We ran HSE12s+SOC on L21 CuNi2Sb and found that its theoretical energy band gap is 0.00 eV.

We ran HSE12s on MnRh3Ga2 [P2/m] and found that its theoretical energy band gap is 0.00 eV.

When the InPdPtLa(11-20) surface [R3m, rhombohedral] (film 4.6 angstroms in thickness) is calculated with HSE12s+SOC, the theoretical energy band gap is 0.00 eV.

When the Ruddlesden-Popper TiSr2O4(100) surface [I4/mmm, tetragonal] (film 7.7 angstroms in thickness) is calculated with HSE06, the theoretical energy band gap is 3.73 eV. In experiments on bulk TiSr2O4 (I4/mmm), the band gap is 3.52 eV (powder, 295 K, diffuse reflectance).

We ran MGGAC on Al10Cu2MoFeLa2 [C2, monoclinic] and found that its theoretical energy band gap is 0.00 eV.

We ran PBEsol on IrRuLaP2 [I-4m2, tetragonal] and found that its theoretical energy band gap is 0.00 eV.

We ran HSE06 on the Nb5S2(110) surface [I4/mmm, tetragonal] (film 4.7 angstroms in thickness) and found that its theoretical energy band gap is 0.00 eV.

When the (11-20) surface of Rb2K2CdP2 [R-3m] (8.7 Å film) is calculated with r²SCAN, the theoretical energy band gap is 0.60 eV.

We ran HSE06 on TaZrSi [P-62m, hexagonal] and found that its theoretical energy band gap is 0.00 eV.

We ran HSE06 on the MgZn2-type Tc2Sc(10-10) surface (film 4.5 angstroms in thickness) and found that its theoretical energy band gap is 0.00 eV. Experimentally, bulk Tc2Sc (P63/mmc) has a band gap of 0 eV (a metal, no gap).

When Pd4As [P-421c, tetragonal] is calculated with HSE06, the theoretical energy band gap is 0.00 eV.

When NaBaSeF [P4/nmm, tetragonal] is calculated with mBJ, the theoretical energy band gap is 4.65 eV.